We ran DD-r2SCANH on tetragonal AgAuBr3Cl2Cs3 [I4mm] and found that its calculated band gap is 4.39 eV. When calcite-type GaBO3 [R-3c] (+0.8% uniaxial strain along [0001]) is calculated with HSE06@PBE, the calculated band gap is 5.98 eV. We ran DFT-HSE06 on ZrNiAl-type LaPdSn (ε_[11-20] = +4.5%, uniaxial) and found that its calculated band gap is 0.00 eV. We ran DFT-r2SCAN on trigonal As2Ge2Te5 [P-3m1] (-2.4% (10-10) biaxial strain) and found that its calculated band gap is 0.00 eV. We ran optB88-vdW on trigonal Al4As3In2N3 [P3m1] (in the Ga2Al4N3As3 lattice) and found that its calculated band gap is 0.00 eV. When WCuIrRh [I-4m2] is calculated with DFT-HSE06, the calculated band gap is 0.00 eV. We ran r2SCAN+D3(BJ)-ATM on monoclinic AlGaS2Se [Cm] and found that its calculated band gap is 2.41 eV. We ran DFT-HSE06 on r-boron nitride (+2% [11-20] uniaxial strain, lateral dimensions fixed) and found that its calculated band gap is 5.25 eV. When unstrained BN (3-layer polytype, R3m) is measured, the optical gap is 5.95 eV (8 K, micro-photoluminescence). We ran GW (G0W0 from r2SCAN) on MnTa2O6 [C2/m] (on the lattice of MnV2O6) and found that its calculated band gap is 3.16 eV. We ran GW (G0W0 from HSE06) on SiBr3 [R-3] (at 4 GPa) and found that its calculated band gap is 6.32 eV. We ran r2SCAN0 on YIn2GaN4 [Pm] and found that its calculated band gap is 2.68 eV. When monoclinic ScO2 (scandium dioxide) [C2/m] (ε_[100] = -1.5%, uniaxial) is calculated with r2SCAN0, the calculated band gap is 6.34 eV.